Q: What does r2SCAN give for K3Ta3O6(BO3)2 (space group P-62m)?
A: The V/N is 13 Å³ per atom.
Experiment gives K3Ta3O6(BO3)2 (P-62m) a volume of 13.02 Å³/atom (diffraction).

Task: estimate the r2SCAN+rVV10 result for Ta2Be3Zn (space group P63/mmc).
Answer: V/N 12 Å³ per atom

Q: What does r2SCAN+rVV10 give for Ta2Cr (space group I4/mmm)?
A: The V/N is 16 Å³ per atom.

Q: What does r2SCAN give for NaTbSe2 (space group R-3m)?
A: The V/N is 26 Å³ per atom.

Task: estimate the r2SCAN result for Ba3FeRu2O9 (space group P63/mmc).
Answer: V/N 13 Å³ per atom

Q: What does r2SCAN give for Ca5Si2N6 (space group C2/c)?
A: The V/N is 14 Å³ per atom.
When Ca5Si2N6 (C2/m) is measured, the volume is 14.34 Å³/atom (293 K, diffraction).

Task: estimate the r2SCAN result for HfTiZnN (space group Cmcm).
Answer: V/N 14 Å³ per atom

Q: What does r2SCAN give for Mg2Rh4GaGe (space group P4/mmm)?
A: The V/N is 14 Å³ per atom.

Q: What does r2SCAN give for Mn2Fe7 (space group P-3m1)?
A: The V/N is 13 Å³ per atom.

Task: estimate the r2SCAN+rVV10 result for As16S17 (space group P2).
Answer: V/N 26 Å³ per atom

Q: What does r2SCAN+U give for CsCu3O2 (space group P-3m1)?
A: The V/N is 21 Å³ per atom.
In the lab, CsCu3O2 (P-3m1) shows a volume of 21.65 Å³/atom (diffraction).

Q: What does r2SCANh give for Na2Te2O7 (space group Imma)?
A: The V/N is 12 Å³ per atom.

Task: estimate the r2SCAN result for MgAu2Ga2 (space group P63/mmc).
Answer: V/N 20 Å³ per atom

Task: estimate the r2SCAN+U+rVV10 result for wolframite-type MnMoO4 (space group P2/c).
Answer: V/N 11 Å³ per atom
In the lab, MnMoO4 (C2/m) shows a volume of 14.23 Å³/atom (diffraction).

Task: estimate the r2SCAN result for magnesium boron nitride (space group P63/mmc).
Answer: V/N 12 Å³ per atom
In experiments on Mg3BN3 (P63/mmc), the volume is 12.46 Å³/atom (diffraction).

Q: What does r2SCAN give for Ta2Al4C5 (space group R-3m)?
A: The V/N is 11 Å³ per atom.